Calculated properties

- CdCsTe3Tm [Cmcm, orthorhombic]: AM05 unit cell dimension a 4.442 angstrom, cell length b 17.219 angstrom, c-axis length 11.605 angstrom; vs observed: a = 4.457, b = 16.824, c = 11.696 Å (293 K, diffraction, on the paper's own axes)
- A15-type GeV3: GGA-PBE unit cell dimension a 4.763 angstrom; vs observed: a = 4.769 Å (beta-W type (A15), X-ray diffraction)